Computed values

With r2SCAN meta-GGA, we obtain for Na2Te4O9 (space group P-1) a clamped-ion dielectric permittivity ε(∞) of 3.86, an ε_ionic of 13.8, an optical refractive index of 1.96, a Δn of 0.304, a reflectivity below the band gap of 0.106 and an electronic dipole polarizability of 27.3 Å³ per formula unit.

Calculations on LiN3·H2O (space group P63/mcm) with HSE06 hybrid DFT yield a clamped-ion dielectric permittivity ε(∞) of 2.52, an optical refractive index of 1.59, a Δn of 0.249, a reflectivity below the band gap of 0.052 and an electronic dipole polarizability of 5.36 Å³ per formula unit.

With r2SCAN meta-GGA, we obtain for scandium tantalate (ScTaO4) (space group P2_1/c, #14) a clamped-ion dielectric permittivity ε(∞) of 4.85, an ε_ionic of 59.5, an optical refractive index of 2.20, a Δn of 0.123, a reflectivity below the band gap of 0.141 and an electronic dipole polarizability of 9.56 Å³ per formula unit.

Calculations on FeP2TeO8 (space group P-1) with r2SCAN+U and HSE06 yield a clamped-ion dielectric permittivity ε(∞) of 2.97, an ε_ionic of 5.64, an optical refractive index of 1.72, a Δn of 0.130, a reflectivity below the band gap of 0.071 and an electronic dipole polarizability of 16.0 Å³ per formula unit.

Calculations on TlNb2PS10 (space group Pc, #7) with HSE06 hybrid DFT yield a clamped-ion dielectric permittivity ε(∞) of 5.97, an optical refractive index of 2.44, a Δn of 0.374, a reflectivity below the band gap of 0.176 and an electronic dipole polarizability of 47.5 Å³ per formula unit.

With HSE06 hybrid DFT, we obtain for ScAlCO (space group P6_3mc, #186) a clamped-ion dielectric permittivity ε(∞) of 6.40, an optical refractive index of 2.53, a Δn of 0.334, a reflectivity below the band gap of 0.188 and an electronic dipole polarizability of 7.12 Å³ per formula unit.

With r2SCAN+U and HSE06, we obtain for GaSnMoO6 (space group P42nm) a clamped-ion dielectric permittivity ε(∞) of 5.05, an ε_ionic of 21.5, an optical refractive index of 2.25, a Δn of 0.152, a reflectivity below the band gap of 0.147 and an electronic dipole polarizability of 13.6 Å³ per formula unit.

With HSE06 hybrid DFT, we obtain for Sr2SeO5 (space group I4mm, #107) a clamped-ion dielectric permittivity ε(∞) of 2.99, an optical refractive index of 1.73, a Δn of 0.069, a reflectivity below the band gap of 0.071 and an electronic dipole polarizability of 11.3 Å³ per formula unit.

Calculations on Zn2SeS (space group R3m, #160) with r2SCAN meta-GGA yield a clamped-ion dielectric permittivity ε(∞) of 5.91, an ε_ionic of 3.16, an optical refractive index of 2.43, a Δn of 0.005, a reflectivity below the band gap of 0.174 and an electronic dipole polarizability of 12.5 Å³ per formula unit.

Calculations on calcium stannate (CaSnO3) (space group Imma, #74) with HSE06 hybrid DFT yield a clamped-ion dielectric permittivity ε(∞) of 3.72, an optical refractive index of 1.93, a Δn of 0.017, a reflectivity below the band gap of 0.100 and an electronic dipole polarizability of 7.10 Å³ per formula unit.

Calculations on spodiosite-type Ca2(AsO4)Cl with r2SCAN meta-GGA yield a clamped-ion dielectric permittivity ε(∞) of 3.01, an ε_ionic of 6.29, an optical refractive index of 1.73, a Δn of 0.022, a reflectivity below the band gap of 0.072 and an electronic dipole polarizability of 11.8 Å³ per formula unit.

With HSE06 hybrid DFT, we obtain for K2Mn(SeO4)2·2H2O (space group P-1, #2) a clamped-ion dielectric permittivity ε(∞) of 2.48, an optical refractive index of 1.57, a Δn of 0.087, a reflectivity below the band gap of 0.050 and an electronic dipole polarizability of 19.2 Å³ per formula unit.

In the lab, TiO2 (Pbca) shows a refractive index of 2.7 (brookite) and a size of the birefringence of 0.1173 (brookite, at 589 nm, 298 K). In the lab, TiO2 (rutile, P42/mnm) shows an electronic permittivity of 7.33 (low temperature). With HSE06 hybrid DFT, we obtain for brookite TiO2 (space group Pbca) a clamped-ion dielectric permittivity ε(∞) of 5.59, an optical refractive index of 2.37, a Δn of 0.095, a reflectivity below the band gap of 0.165 and an electronic dipole polarizability of 4.65 Å³ per formula unit.

With r2SCAN meta-GGA, we obtain for Y2MgZrO6 (space group P2_1/c, #14) a clamped-ion dielectric permittivity ε(∞) of 4.09, an ε_ionic of 18.7, an optical refractive index of 2.02, a Δn of 0.059, a reflectivity below the band gap of 0.115 and an electronic dipole polarizability of 14.8 Å³ per formula unit.

In experiments on GaF3 (R-3c), the refractive index is 1.438 (at 589 nm). Calculations on gallium fluoride (GaF3) (space group Cmcm, #63) with r2SCAN meta-GGA yield a clamped-ion dielectric permittivity ε(∞) of 2.03, an ε_ionic of 3.19, an optical refractive index of 1.42, a Δn of 0.010, a reflectivity below the band gap of 0.031 and an electronic dipole polarizability of 3.28 Å³ per formula unit.

In experiments on GaAl2N3 (alloy, P63mc), the refractive index is 2.211 (film, along c, prism coupling at 632.8 nm). With HSE06 hybrid DFT, we obtain for GaAl2N3 (space group Cc, #9) a clamped-ion dielectric permittivity ε(∞) of 4.50, an optical refractive index of 2.12, a Δn of 0.002, a reflectivity below the band gap of 0.129 and an electronic dipole polarizability of 8.28 Å³ per formula unit.

Calculations on TiNb3O6 (space group R-3, #148) with r2SCAN+U yield a clamped-ion dielectric permittivity ε(∞) of 8.95, an ε_ionic of 12.0, an optical refractive index of 2.99, a Δn of 0.152, a reflectivity below the band gap of 0.249 and an electronic dipole polarizability of 22.7 Å³ per formula unit.

In the lab, NaAlSi2O6 (C2/c) shows a refractive index of 1.65 (jadeite, at 589 nm, mean refractive index) and a size of the birefringence of 0.013 (jadeite, at 589 nm). Calculations on NaAlSi2O6 jadeite with HSE06 hybrid DFT yield a clamped-ion dielectric permittivity ε(∞) of 2.69, an optical refractive index of 1.64, a Δn of 0.016, a reflectivity below the band gap of 0.059 and an electronic dipole polarizability of 8.67 Å³ per formula unit.

With r2SCAN and HSE06, we obtain for Nb-1212 (Sr2GdCu2NbO8) (space group I4/mcm, #140) (remark: has imaginary modes) a clamped-ion dielectric permittivity ε(∞) of 4.78, an optical refractive index of 2.19, a Δn of 0.158, a reflectivity below the band gap of 0.138, an electronic dipole polarizability of 23.1 Å³ per formula unit and a highest polar LO phonon frequency of 754 1/cm.

With r2SCAN+U and HSE06, we obtain for Ca2V3O8 (space group P6_3, #173) a clamped-ion dielectric permittivity ε(∞) of 4.26, an ε_ionic of 35.1, an optical refractive index of 2.06, a Δn of 0.365, a reflectivity below the band gap of 0.121 and an electronic dipole polarizability of 20.1 Å³ per formula unit.

Experiment gives NaAlSi3O8 (P-1) a refractive index of 1.53 (albite, at 589 nm, average index) and a size of the birefringence of 0.008 (albite, single crystal, at 589 nm, maximum birefringence). Calculations on NaAlSi3O8 (space group P-1) with r2SCAN meta-GGA yield a clamped-ion dielectric permittivity ε(∞) of 2.35, an ε_ionic of 3.32, an optical refractive index of 1.53, a Δn of 0.011, a reflectivity below the band gap of 0.044 and an electronic dipole polarizability of 12.3 Å³ per formula unit.

With HSE06 hybrid DFT, we obtain for Li8GeO6 (space group P6_3cm, #185) a clamped-ion dielectric permittivity ε(∞) of 2.69, an optical refractive index of 1.64, a Δn of 0.005, a reflectivity below the band gap of 0.059 and an electronic dipole polarizability of 11.9 Å³ per formula unit.

Calculations on SiP2Se6 (space group R3, #146) with HSE06 hybrid DFT yield a clamped-ion dielectric permittivity ε(∞) of 7.70, an optical refractive index of 2.77, a Δn of 0.719, a reflectivity below the band gap of 0.221 and an electronic dipole polarizability of 36.1 Å³ per formula unit.

Calculations on CaNiH3BP2O10 (space group C2/c, #15) with HSE06 hybrid DFT yield a clamped-ion dielectric permittivity ε(∞) of 2.70, an optical refractive index of 1.64, a Δn of 0.043, a reflectivity below the band gap of 0.059 and an electronic dipole polarizability of 15.1 Å³ per formula unit.